Simulation summary

Calculations on tetragonal MgCo3Zn2 (space group P4/mmm) with DFT-r2SCAN (remark: the magnetic order is undecided) yield a maximum on-site magnetic moment of 2.20 Bohr magnetons, a magnetization of 0.00 T, a magnitude of the spin polarisation P at the Fermi energy of 0.00 % and a lowest energy among non-FM spin configurations, referenced to FM of -1 meV per magnetic atom.

With r²SCAN+rVV10, we obtain for tetragonal AuInS2 (space group I-42m) a ρ of 6.20 g/cm³ and a cohesive energy of 3.60 eV/atom.

With DFT-r2SCAN, we obtain for orthorhombic Li10Rh2H7 (space group Pmm2) (remark: the magnetic order is undecided) a net magnetic moment μ of 0.00 Bohr magnetons per atom.

Calculations on double perovskite Ba2YRuO6 with DFT-r2SCAN yield a V/N of 14.6 A^3/atom. Experimentally, Ba2YRuO6 (Fm-3m) has a volume of 14.50 Å³/atom (diffraction).

Calculations on L21 Co2VSi with DFT-r2SCAN yield a net magnetic moment μ of 0.75 Bohr magnetons per atom.

With DFT-r2SCAN, we obtain for hexagonal Sc4B3Bi (space group P-6m2) a ρ of 5.26 g/cm³, a formation energy ΔEcp relative to the most competing phases of 57 meV atom⁻¹, a cohesive energy of 5.32 eV/atom and a DOS at the Fermi level of 0.48 per eV per atom.

Calculations on trigonal Cr2TiCN2 (space group P-3m1) with DFT-r2SCAN yield a V/N of 9.2 A^3/atom.

Calculations on hexagonal AlRhZrO5 (space group P6_3mc) with DFT-r2SCAN yield a V/N of 10.6 A^3/atom.

Calculations on the (100) surface plane of triclinic NaLiHgGe (space group P-1) with r²SCAN+rVV10 yield an ionization potential (IP) of 3.25 eV.

Calculations on Ni2NbSi (space group Pnma) with DFT-r2SCAN yield an E_f of -0.54 eV/atom.

With r²SCAN+U+rVV10, we obtain for Fe2TeI3 (space group Cm) a shear modulus G of 9 GPa and a modulus of elasticity in tension of 24 GPa.

Calculations on hexagonal CaZnHf2N4 (space group P6_3mc) with DFT-r2SCAN yield a net magnetic moment μ of 0.00 Bohr magnetons per atom.

With r²SCAN+U, we obtain for LiNbO3-type FeGaO3 (space group R3c) a calculated Eg of 2.76 eV. When FeGaO3 (rhombohedral, R3c) is measured, the band gap is 2.26 eV (film, nanostructure, UV-vis absorption).

Calculations on BaSr3Si2 (space group Pmn21) with DFT-HSE06 yield a calculated Eg of 0.55 eV.

Calculations on monoclinic B2CO (space group Pm) with DFT-r2SCAN yield a ρ of 2.90 g/cm³ and a cohesive energy of 6.70 eV/atom.

Calculations on the (112) surface plane of monoclinic Ca2AlOsO6 (space group P2_1/c) with DFT-r2SCAN yield a γ_surf of 1.62 J/m^2.

With r²SCAN+rVV10, we obtain for orthorhombic Zn2AuSbO6 (space group Ibca) an E_f of -1.26 eV/atom.

Calculations on trigonal CuGeC (space group P3) with DFT-r2SCAN yield a net magnetic moment μ of 0.00 Bohr magnetons per atom.

Calculations on RbMo3Se3 (space group P63/m) with r²SCAN+rVV10 yield a ρ of 6.09 g/cm³, a formation energy ΔEcp relative to the most competing phases of -82 meV atom⁻¹ and a cohesive energy of 4.69 eV/atom.

Calculations on cubic NbMn6AlC2 (space group Fm-3m) with DFT-r2SCAN yield an E_f of -0.09 eV/atom.

With DFT-r2SCAN, we obtain for trigonal ThFe4Si (space group P3m1) a ρ of 8.70 g/cm³, a formation energy ΔEcp relative to the most competing phases of 114 meV atom⁻¹, a cohesive energy of 5.02 eV/atom and a DOS at the Fermi level of 0.77 per eV per atom.

Calculations on tetragonal Cs3ReF8 (space group I4/mmm) with DFT-r2SCAN yield a V/N of 20.5 A^3/atom.

Calculations on tetragonal CrCoIrPdPtZn3 (space group P4mm) with DFT-r2SCAN yield an E_f of -0.36 eV/atom.

Calculations on rhombohedral Sr3MnAsF5 (space group R-3m) with r²SCAN+U yield a shear modulus G of 34 GPa and a modulus of elasticity in tension of 86 GPa.

With derived from DFT (r²SCAN), we obtain for monoclinic Ag2MgGeS4 (space group Pc) a band gap of the r2SCAN starting point for G0W0 of 1.88 eV.

With DFT-r2SCAN, we obtain for trigonal Mg4VO5 (space group P-3m1) a shear modulus G of 127 GPa and a modulus of elasticity in tension of 305 GPa.

Calculations on tetragonal Li2InGaSe4 (space group I-4) with DFT-HSE06 yield a calculated minimum direct energy gap of 2.88 eV.

With derived from VASP (r²SCAN) and from the RPA on formation and cohesion (on r²SCAN's orbitals), we obtain for rhombohedral Sc2NiZn16 (space group R3m) an absolute deviation of the functional's formation energy E_f from the RPA value of 0.05 eV/atom.

With PBE0, we obtain for orthorhombic Ba2Tc3O8 (space group Cmmm) a net magnetic moment μ of 0.00 Bohr magnetons per atom.

Calculations on monoclinic ZrAs2O5 (space group P2_1/c) with r²SCAN+rVV10 yield an E_f of -2.18 eV/atom.

Calculations on perovskite BaZrS3 (space group Pnma) with G0W0 with spin-orbit coupling yield a calculated Eg of 1.90 eV. Experimentally, it has a band gap of 1.73 eV (perovskite, direct, UV-Vis and photoluminescence).

Calculations on orthorhombic YAl2O3N (space group Cmcm) with DFT-r2SCAN yield an incompressibility of 225 GPa.